MN15-L run on Ga5P3As2 (space group R3m), at the lattice parameters of In5P3As2 finished: computed band gap = 0.44 eV [experiment: unstrained GaAs0.4P0.6 (alloy, F-43m): band gap 2.1 eV (300 K)]
DFT-PBEsol run on lead hafnium oxide (space group R3m) finished: computed band gap = 2.92 eV [experiment: PbHfO3 (perovskite, Pbam): band gap 3.4 eV (optical measurement)]
HISS run on In2ZrY (space group Fm-3m) (remark: doubtful: the cell is unstable against strain in DFT) finished: elastic constant C11 = 49.16 GPa, elastic constant C12 = 94.33 GPa, elastic constant C44 = 30.11 GPa
DFT-HSE06 run on Be2HgMg2S5 (space group I-4m2), at 1.5 GPa finished: computed smallest direct gap = 3.156 eV
DFT-PBEsol run on HfZrSbN (space group P-6m2) finished: elastic constant C33 = 268.6 GPa, elastic constant C44 = 118.1 GPa, Poisson's ratio (Hill average) = 0.322, longitudinal speed of sound in a polycrystal = 4.961 km/s, transverse speed of sound in a polycrystal = 2.540 km/s, elastic Debye temperature = 331.4 K
DFT-r2SCAN run on Hg2Zn4S3Se3 (space group P3m1) finished: mean electron mass = 0.11 electron masses
DFT-r2SCAN run on HfTi3 (space group P6_3/mmc) finished: energy of formation = 0.02 eV per atom
DFT-HSE06 run on GaSiO3 (space group P-31m), +0.75% shear strain between [0001] and [11-20] finished: computed band gap = 5.44 eV
DFT-r2SCAN run on Pd2TiSc (space group P4/mmm) finished: volume = 16.9 Å³ per atom
DD-r²SCANH run on SiO2 (space group C2221), at 6 GPa finished: computed band gap = 10.45 eV [experiment: SiO2 (phase not stated) at ambient pressure: band gap 9.0 eV (300 K)]
MACE-MPA-0+D3(BJ) (machine-learned potential) run on AlSbSiS (space group P3m1) finished: bulk modulus = 33 GPa
MACE-MPA-0 (machine-learned potential) run on L12 NiPt3, +2.25% [110]/[001] shear strain finished: energy relative to the unstrained cell = 2.195 meV/atom, shear stress = 2.138 GPa
MACE-MPA-0+D3(BJ) (machine-learned potential) run on SnSiO4 (space group P1) finished: energy of formation = -2.22 eV per atom
DFT-PBEsol run on NiCu2Zn (space group P4/mmm) finished: volume = 11.4 Å³ per atom [experiment: volume 12.01 Å³/atom (diffraction)]
DFT-PBEsol run on Ga2AlIn5N8 (space group Cm) finished: highest zone-centre vibration of the computed cell = 673.9 cm⁻¹, energy of mixing from In5Al3N8 and In5Ga3N8 in the Cm structure = 1.520 meV/atom
DFT-PBEsol run on Pd2SrSiSb (space group I4mm) finished: density of states within about 0.2 eV of the Fermi level = 0.496 states/eV per atom, shear modulus (Hill average) = 34.37 GPa, Young's modulus (Hill average) = 91.58 GPa, elastic constant C11 = 151.1 GPa, elastic constant C12 = 46.41 GPa, elastic constant C13 = 72.57 GPa
DFT-r2SCAN run on VAgBeO4 (space group I-4) finished: mean electron mass = 2.00 electron masses
DFT-r2SCAN run on SnHgBe2Te4 (space group P3m1) finished: volume = 29.9 Å³ per atom
DFT-PBEsol run on AlGd3C (space group Pm-3m), -3.6% equibiaxial strain in (001) finished: density of states within about 0.2 eV of the Fermi level = 0.509 states/eV per atom, spin polarisation near the Fermi level = -21.00 %, largest spin moment on one atom = 6.945 μB, energy relative to the unstrained cell = 34.64 meV/atom, mean in-plane stress, positive in tension = -7.112 GPa
DFT-HSE06 run on Nb2MoAl (space group P42/mmc) finished: volume = 16.4 Å³ per atom
optB88-vdW run on AgVTi2 (space group P4_2/mmc) finished: volume = 15.8 Å³ per atom
DFT (LDA) run on AlClIBr (space group P1) (remark: doubtful: it includes the strain energy of another functional's geometry) finished: energy of mixing from AlClBr2 and AlClI2 in the P1 structure = 7.273 meV/atom
DFT-r2SCAN run on Mn3CoMgO8 (space group P6_3mc) (remark: not the ground state) finished: energy of formation = -2.07 eV per atom
DFT (LDA) run on AlGaNSb (space group Cc) finished: computed band gap = 0.52 eV